Calculated properties

InGa₂PAs₂ in P3m1, ε_[112̄0] = +2%, uniaxial | DFT (PBE) | volume: 24.9 Å³ per atom
InGaAl₃N₅ in R3m | DFT (PBE) | lattice constant a: 3.217 Å | lattice constant c: 39.78 Å | density: 4.689 g/cm³ | mean distance to the nearest neighbour: 1.929 Å | shortest distance from N to its first shell of neighbours: 1.871 Å | longest distance from N to its first shell of neighbours: 2.088 Å
Rb₄PtPdF₁₂ in R3̄m, biaxially strained by -1.6% in the (0001) plane | rev-vdW-DF2 | energy relative to the unstrained cell: 1.262 meV/atom | mean in-plane stress, positive in tension: -0.713 GPa
CuAlOS in R3m | DFT (PBEsol) | formation energy: -1.08 eV per atom
Ta₃Co₈Al in R3m, P = 15 GPa | PW91 | density of states within about 0.4 eV of the Fermi level: 1.266 states/eV per atom
Mg₃CdO₄ in Pm3̄m | r2SCAN meta-GGA | volume: 10.6 Å³ per atom
L10 NiFe in P4/mmm, biaxially strained by +0.5% in the (001) plane | r2SCAN meta-GGA | volume: 11.2 Å³ per atom [experimental value: unstrained NiFe (P4/mmm): volume = 11.49 Å³/atom (diffraction)]
MgTe in Fm-3m | PET-OMat-S (machine-learned potential) | energy relative to the wurtzite structure: 65.00 meV/atom
KTlBr₂ in P3̄m1 | DFT-LDA (remark: without LO-TO splitting) | highest zone-center phonon frequency: 139 cm⁻¹
rhombohedral CsGeI₃ | DFT (PBEsol) (remark: doubtful) | mean electronic relative permittivity: 7.989 | long-wavelength refractive index (mean over directions): 2.826
hcp Cu | DFT (PBEsol) | density: 9.286 g/cm³ | mean distance to the nearest neighbour: 2.523 Å | lattice constant a: 2.524 Å | lattice constant c: 4.119 Å | shortest distance from Cu to another atom: 2.523 Å [experimental value: Cu (fcc, Fm-3m): density = 8.9 g/cm³]
Y2CoZn4Pb4 in Pmm2, +1% biaxial strain in the (010) plane | DFT (PBE) | longest distance from Pb to its first shell of neighbours: 3.547 Å | strain normal to the (010) plane: -0.867 %
CoNi₃Si₈ in Cmmm | WC | volume: 12.9 Å³ per atom
Ta₂NbVO₁₀ in Pm | r2SCAN meta-GGA | hole mass (harmonic mean over directions): 2.664 m_e
GaScN₂ in P3m1 | vdW-DF2 | mean electron effective mass: 0.44 electron masses
In₄SbAs₃ in Pmm2 | r2SCAN meta-GGA (remark: doubtful: so small a gap may close between the k-points) | computed band gap: 0.10 eV
Na3PAs2Cl2 in Fmm2 | PET-OMAD-S (machine-learned potential) | volume: 24.0 Å³ per atom
MgCd4ZnTe6 in Cm | r2SCAN meta-GGA | mean electron effective mass: 0.11 electron masses
W₃S₅Te, freestanding sheet | DFT-LDA (remark: doubtful) | ionization potential: 5.14 eV
TiSn₂Se₆, freestanding sheet, -1.5% uniaxial strain along the shortest lattice vector | LAK (remark: doubtful: the gap is so narrow that the bands may be crossed or inverted) | computed smallest direct gap: 0.666 eV
Pb₂ZrTiO₆ in I4mm, biaxially strained by -2.4% in the (001) plane | DFT (PBEsol) | volume: 13.4 Å³ per atom
NbWS₄, freestanding sheet | DFT (PBEsol) | density of states within about 0.2 eV of the Fermi level: 0.431 states/eV per atom
CuAl₂ in I4/mmm, biaxially strained by +2.4% in the (001) plane | MACE-MPA-0 (machine-learned potential) | energy relative to the unstrained cell: 6.986 meV/atom | mean in-plane stress, positive in tension: 3.066 GPa
HgZnSSe in P3m1 | HSE06@PBE | computed band gap: 1.17 eV
NaMnO₂ in P2/c, biaxially strained by -1.6% in the (010) plane | DFT (PBEsol) | volume: 10.4 Å³ per atom [experimental value: unstrained NaMnO2 (C2/m): volume = 10.70 Å³/atom (diffraction)]
YF3 in Pm-3m | CHGNet 0.3.0+D3(BJ) (machine-learned potential) (remark: without LO-TO splitting) | highest zone-center phonon frequency: 341 cm⁻¹ [experimental value: YF3 (Pnma): highest zone-centre phonon = 514 cm⁻¹ (295 K, polarized Raman)]
MgHg₄S₅ in I4̄, uniaxially strained by +3% along [110], zero transverse strain | r2SCAN meta-GGA | mean distance to the nearest neighbour: 2.533 Å | shortest distance from S to its first shell of neighbours: 2.471 Å | longest distance from S to its first shell of neighbours: 2.602 Å
EuGeN₂ in P3m1 | DFT (PBEsol) | formation energy: -0.45 eV per atom
RuCoAl₂ in P4/mmm | WC | computed band gap: 0.00 eV
Sc2MnS4 in Fd-3m, -1.6% uniaxial strain along [001] | PW91 | largest spin moment on one atom: 4.480 μB [experimental value: unstrained Sc2MnS4 (cubic spinel, Fd-3m): ordered moment = 5.27 μB (single crystal, for Mn, 1.38 K, single-crystal neutron diffraction refinement)]
ThGa₂ in I4₁/amd, biaxially strained by +1.6% in the (001) plane | r2SCAN meta-GGA | lowest optical phonon at the zone centre (negative if imaginary): 52.31 cm⁻¹
BaTa₃O₆ in R3m | DFT (PBEsol) | density of states within about 0.2 eV of the Fermi level: 0.307 states/eV per atom